Simulation summary

Formula & Symmetry & Case & Method & Remark & Result & measured \\
\hline
HgO & C2/c & Al substituting for Hg, 1 in 18 & HSE06+D3(BJ) & - & calculated maximum gap around the Fermi energy 1.937 eV; calculated gap between the highest occupied and lowest unoccupied levels 0.000 eV & undoped HgO (montroydite, Pnma): band gap = 1.9 eV \\
Li2HfTeO6 & R3 & neutral O vacancy (4-fold site), 70-atom cell & DSH & - & calculated maximum gap around the Fermi energy 4.941 eV; calculated gap between the highest occupied and lowest unoccupied levels 4.941 eV & undoped Li2HfTeO6 (R3): band gap = 3.98 eV (powder) \\
MgZn5S5Te & P3m1 & - & r²SCAN+D3(BJ)-ATM & - & calculated maximum gap around the Fermi energy 0.853 eV; calculated gap between the highest occupied and lowest unoccupied levels 0.853 eV & - \\
Ag2CdSiS3Te & Cm & - & AM05 & - & calculated maximum gap around the Fermi energy 0.543 eV; calculated gap between the highest occupied and lowest unoccupied levels 0.543 eV & - \\
rhombohedral ZnSiN$_{2}$ & #160 & neutral antisite Si on the Zn sublattice, 28-atom cell & PBEsol+D3(BJ) & - & calculated maximum gap around the Fermi energy 1.410 eV; calculated gap between the highest occupied and lowest unoccupied levels 1.410 eV & - \\
ScGa3Al2N6 & R3 & neutral Al vacancy (site 1 of 2), 48-atom cell & r²SCAN50 & doubtful & calculated maximum gap around the Fermi energy 3.721 eV & - \\
LuTaO4 & P21/c & - & HSE06 & - & calculated maximum gap around the Fermi energy 5.426 eV; calculated gap between the highest occupied and lowest unoccupied levels 5.426 eV & - \\
triclinic CaGe$_{2}$O$_{5}$ & #2 & Mn on the Ge site (site 3 of 3), 1 in 8 & PBEsol & - & calculated maximum gap around the Fermi energy 0.591 eV; calculated gap between the highest occupied and lowest unoccupied levels 0.591 eV & - \\